First-principles data

compound	space group	system	functional	remark	result	experiment
barium zinc nitride (Ba2ZnN2)	I4/mmm	-	DFT-HSE06	-	volume 22.5 A^3/atom	volume 22.51 Å³/atom (diffraction)
Ba2Zn3In5 intermetallic	Ibam	-	DFT-r2SCAN	-	clean-limit λL (r2SCAN, SOC-corrected where applicable) 53 nm; intrinsic coherence length ξ0 (r²SCAN, SOC-corrected where applicable) 1136 nm; product λ⟨ω²⟩ of EPC constant and mean square phonon frequency in r2SCAN, with any SOC correction 61 meV²; Allen–Dynes logarithmic average frequency 9.1 meV	-
Mo5As4	I4/m	-	DFT-r2SCAN	-	net magnetization 0.00 μB per atom	-
titanium tantalum carbide (Ti2TaC3)	Pnma	-	r2SCAN, for the best-conducting or the mean polarisation	above a zero of ε1 at 1.42 eV that is too damped to count	Epl of the lowest plasmon mode (best-conducting or average polarization) 23.35 eV	-
MgGeP2 (magnesium germanium diphosphide)	I-42d	-	AMSET without the carriers' screening of phonons (r2SCAN's bands fitted to HSE06's, with spin-orbit coupling)	-	AMSET-calculated hole mobility μh at room temperature 285 cm²/(V s); p-type PF_max (AMSET, 300 K) 10.5 μW/(cm K²); thermoelectric power from AMSET for 10¹⁹ holes/cm³ at room temperature 207 uV/K; ZT_max (p-type, T = 300 K, κph assumed) 0.19; AMSET-calculated p-type mobility at room temperature along the axis with the second-highest mobility 194 cm²/(V s); intrinsic hole–polar-phonon scattering rate at room temperature 12.3 per ps	-
wurtzite cadmium(II) sulfide	-	-	r2SCAN, without spin-orbit coupling, over all directions	-	me* 0.17 m0	electron mass 0.2 m_e (300 K)
chromium manganese phosphide (CrMnP2)	Pmc21	-	DFT-r2SCAN	-	volume 14.0 A^3/atom	-
silver tantalum oxide (AgTa3O8)	P21/c	-	DFT-r2SCAN	-	volume 12.5 A^3/atom	-
rock-salt lead polonide(110) surface	-	-	DFT-r2SCAN	-	surface energy γ 0.26 J/m^2	-
AuAlTe2	Ibam	-	ensemble Monte Carlo (on r2SCAN's valleys corrected by HSE06)	-	average electron transit velocity for the first 50 nm traveled in a 100 kV/cm field 2.20 10⁷ cm/s; electron drift velocity at 100 kV/cm 0.48 10⁷ cm/s	-
BaAg2Sn2 intermetallic	I4/mmm	(103) facet	DFT-r2SCAN	-	surface energy γ 0.58 J/m^2	-
Nb3SbTe3	P63/m	-	DFT-r2SCAN	-	volume 26.1 A^3/atom	-
CuAlTeSe	Cc	-	PBEsol, with the gap widened to HSE06's	-	ε∞ (scissor-corrected to the HSE06 gap) 7.4; total (electronic + ionic) dielectric constant with the gap shifted to that of HSE06 9.2	-
Cs2TaCl4F2	C2/m	-	HSE06 with independent particles, at long wavelengths	-	HSE06 independent-particle birefringence in the long-wavelength limit 0.077; HSE06 independent-particle refractive index in the long-wavelength limit 1.67	-
Y4GeS3(100) surface	Pm-3m	-	DFT-r2SCAN	-	surface energy γ 0.74 J/m^2	-
CdGa4As4S	I-4	temperature: 300	Boltzmann equation in r2SCAN+rVV10	-	mean κ_lat at room temperature obtained by solving the phonon Boltzmann equation with r2SCAN force constants 6.97 W/m·K; lattice thermal conductivity along the least conductive direction at room temperature (dispersion-corrected r2SCAN) 6.73 W/m·K; max-to-min anisotropy ratio of the phonon thermal conductivity at room temperature from r²SCAN BTE calculations 1.05; mean relative phonon linewidth at room temperature (BTE, r2SCAN) 1.21 %; fraction of the phonon thermal conductivity carried by interband tunneling at room temperature (r2SCAN BTE) 1.97 %	-
Cr2AlC MAX phase	P63/mmc	-	DFT-r2SCAN	-	formation enthalpy -0.13 eV atom⁻¹	-
PbB2Se4	I422	-	DFT-HSE06	-	volume 22.3 A^3/atom	-
copper indium aluminum sulfide (Cu2InAlS4)	I-4	-	AMSET without the carriers' screening of phonons (r2SCAN's bands fitted to HSE06's, with spin-orbit coupling)	-	ratio of POP to total scattering rate for holes in the pristine crystal at T = 600 K 95 %; AMSET peak σS² along the most favorable axis divided by σS² along the least favorable axis at equal p-type doping and 600 K 1.2; (S²σ)_max for hole doping along the highest-PF axis (AMSET, T = 600 K) 22.8 μW/(cm K²); AMSET-predicted p-type electrical conductivity at a carrier density of 10¹⁹ cm⁻³ and T = 600 K 11 S/cm; hole drift mobility μ computed using AMSET at a carrier density of 10¹⁹ cm⁻³ and 600 K 7 cm²/(V s)	-
Ta3Nb2Ru	Imma	-	DFT-r2SCAN	-	incompressibility 215 GPa	-
indium tantalum sulfide (InTaS2)	P-6m2	-	Eliashberg theory (on r2SCAN's linear response, with PBEsol's spin-orbit correction)	-	γ (r2SCAN, with SOC correction if any) 5.02 mJ/(mol K²); anisotropic Migdal–Eliashberg critical temperature Tc (r²SCAN, SOC-corrected where applicable) 1.6 K; r2SCAN electron-phonon coupling constant λ including any spin-orbit correction 0.57; superconducting critical temperature Tc (isotropic Migdal–Eliashberg, r2SCAN, with any spin–orbit coupling correction) 1.3 K; clean-limit λL (r2SCAN, SOC-corrected where applicable) 65 nm; intrinsic coherence length ξ0 (r²SCAN, SOC-corrected where applicable) 397 nm	-
lanthanum aluminum oxide (La3AlO6)	Cmc21	-	DFT-HSE06	-	theoretical electronic band gap 5.84 eV	-
silver mercury gallium selenide (AgHg2GaSe4)	I-42m	-	DFT-r2SCAN	-	incompressibility 53 GPa	-
ZnSiAsP	I212121	-	r2SCAN+rVV10	-	G 54 GPa; Young modulus 134 GPa	-